Computed values

At the EAM (force field) level, TiMoCo4 (F-43m) (+1% uniaxial strain along [111]) shows a volume of 13.1 Å³ per atom.
At the DFT-LDA level, HfNi2Sn2Zr (R3m) (uniaxially strained by +2% along [0001]) shows a volume of 18.1 Å³ per atom.
According to r2SCAN meta-GGA, NaCl-type CHf has a volume of 12.4 Å³ per atom.
According to PBE+D3(BJ), S10Sn3Ti2 (C2/m) has a volume of 21.0 Å³ per atom.
At the DFT (PBEsol) level, BeLa3PS4 (P-43m) shows a volume of 24.9 Å³ per atom.
According to PBEsol+D3(BJ)-ATM, InGaSe2 (P-6m2) has a volume of 25.4 Å³ per atom.
At the r2SCAN meta-GGA level, fcc H2Sc shows a volume of 9.0 Å³ per atom. In experiments on it, the volume is 9.12 Å³/atom (diffraction).
According to MACE-MPA-0+D3(BJ) (machine-learned potential), ordered Hf0.25Ti0.75O2 (Cm) (biaxial ε∥ = -0.5%, (100) plane) has a volume of 12.7 Å³ per atom.
According to DFT (PBEsol), ordered Ga1.5Al0.5O3 (Cm) (biaxial ε∥ = -0.5%, (001) plane) has a volume of 10.2 Å³ per atom.
At the PET-OMat-S (machine-learned potential) level, Cs2PdC2 (P-3m1) shows a volume of 30.4 Å³ per atom. In the lab, it shows a volume of 29.02 Å³/atom (diffraction).
At the DFT (PBE) level, SrCa2Zr2Nb2O12 (R-3m) shows a volume of 14.2 Å³ per atom.
At the DFT (PBEsol) level, NbO2 (I41/amd) (biaxial ε∥ = +3%, (001) plane) shows a volume of 12.2 Å³ per atom. Measurements on unstrained NbO2 (I41/a) find a volume of 11.69 Å³/atom (diffraction).
At the DFT (PBEsol) level, Ga3InN6Sc2 (P31m) shows a volume of 13.0 Å³ per atom.
At the DFT (PBEsol) level, Sc4Y3N7 (Cm) shows a volume of 12.6 Å³ per atom.
At the r2SCAN meta-GGA level, Si3Ge5 (Pmm2) (-0.75% biaxial strain in the (100) plane) shows a volume of 21.4 Å³ per atom.
According to MACE-MPA-0 (machine-learned potential), LaAuO2 (R-3m) has a volume of 19.6 Å³ per atom.
According to DFT (PBEsol), AlNTi3 (Pm-3m) has a volume of 13.7 Å³ per atom.
According to DFT (PBEsol), ZrTaTi6Si8 (Pmm2) has a volume of 14.7 Å³ per atom.
According to PET-OMAD-S (machine-learned potential), LiRuZn2 (Fm-3m) has a volume of 13.0 Å³ per atom.
According to PBE+D3(BJ), Pt2SSe2Te (Pm) (biaxial ε∥ = -3.6%, (100) plane) has a volume of 20.2 Å³ per atom.
According to DFT-LDA, ordered Sb2Se1.5S1.5 (Pmn21) (biaxial ε∥ = -0.8%, (010) plane) has a volume of 24.5 Å³ per atom.
According to DFT-LDA, ordered Sc0.75In0.25N (I4/mmm) has a volume of 11.3 Å³ per atom.
According to PBE+U, K3Ni2Nb3O12 (P31m) has a volume of 16.2 Å³ per atom.
According to DFT (PBEsol), ordered InAs0.4Sb0.6 (R3m) has a volume of 32.5 Å³ per atom.
At the DFT (PBEsol) level, AlGaIn2O6 (Cm) (biaxial ε∥ = +2%, (001) plane) shows a volume of 11.9 Å³ per atom.
According to DFT (PBE), B1 AlAs has a volume of 18.6 Å³ per atom. Measurements on AlAs (F-43m) find a volume of 22.67 Å³/atom (diffraction).
According to DFT (PBE), IMn2P (R-3m) has a volume of 20.2 Å³ per atom.
According to DFT (PBEsol), AlGa2InP4 (Amm2) (biaxial ε∥ = -3%, (100) plane) has a volume of 20.6 Å³ per atom.
At the vdW-DF-cx level, ordered Mg0.6Cd0.4O (I4/mmm) (biaxial ε∥ = +2.4%, (100) plane) shows a volume of 11.8 Å³ per atom.
At the r2SCAN meta-GGA level, AgTe2Tl (I-4m2) shows a volume of 30.0 Å³ per atom. Experimentally, it has a volume of 29.23 Å³/atom (diffraction).
According to DFT (PBEsol), Ge3LaRh (I4mm) has a volume of 19.4 Å³ per atom.
According to DFT (PBEsol), Al2LaO6Y (I-42m) has a volume of 10.4 Å³ per atom.